Simulation summary

crystal; symmetry; system; functional; remark; calculated band gap [eV]; measured
Nowotny–Juza lithium zinc nitride; -; -0.5% uniaxial strain along [111]; PBEsol; -; 0.68; unstrained LiZnN (F-43m): band gap = 1.91 eV (at an unstated temperature)
AlBO4Zn; I-4; -; r2SCAN+D4; -; 4.75; -
La2Te3 (lanthanum(III) telluride); R-3c; -; AM05; -; 1.65; La2Te3 (I-43d): band gap = 1.4 eV
AlBN2; P3m1; -; HSE06; -; 5.65; -
Ca2F8Sn; C2/m; +2.25% shear strain between [010] and [001]; HSE06; -; 7.08; -
In2S4Te; C2/m; -1.5% biaxial strain in the (001) plane; GLLB-SC; -; 1.94; -
Mo4Pt3Rh; Amm2; -; HSE03+SOC; -; 0.00; -
Ca3PbSn2Te6; C2/m; +1% biaxial strain in the (001) plane, other dimensions held; TASK; -; 1.07; -
Ca2FeO3; Immm; -; HSE06; not the ground state; 3.13; -
CInNSi; P3m1; -; r2SCAN; -; 1.93; -
FeMn2Ta3; P4/mmm; on the lattice of V3Mn2Fe; r2SCAN; -; 0.00; -
HgMg3S4; P-43m; -; HSE06; -; 3.00; -
Al2RhRu; Fm-3m; on the lattice of RuNiAl2; LDA; -; 0.00; -
In2Al3GaAs4P2; Cm; at 3 GPa; PBEsol; -; 0.73; -
Mg2Pb2S5Sn; R3m; -1.2% uniaxial strain along [0001]; HSE06; -; 0.84; -
C4HgN4S4Zn; I-4; -; r2SCAN; -; 2.86; -
BaNbO6Ta; Cm; -; HSE12+SOC; -; 5.64; -
PtSnTe4; Imma; -; MGGAC; doubtful: so small a gap may close between the k-points; 0.03; -
CuAlSnS4; I-4; -; HSE06; -; 2.47; -
Ga7As6Sb; R3m; on the lattice of In7As6Sb; PBEsol; -; 0.00; -
Pb4SeTe3; P4/mmm; -; HSE06; -; 0.77; -
CaO2Sr; P4/mmm; -; HSE06; -; 4.94; -
GaNaO4Zn2; I-42m; -; HSE06; -; 3.34; -
Ba2O6TaTi; Fm-3m; -; r2SCAN+rVV10; -; 0.00; -